Calculated properties

CClN (space group I4mm), at 3 GPa by r2SCAN+D3(BJ) => mean atomic volume 18.5 Å3/atom; vs observed: CClN (Pmmn) at ambient pressure: volume 21.63 Å³/atom (diffraction)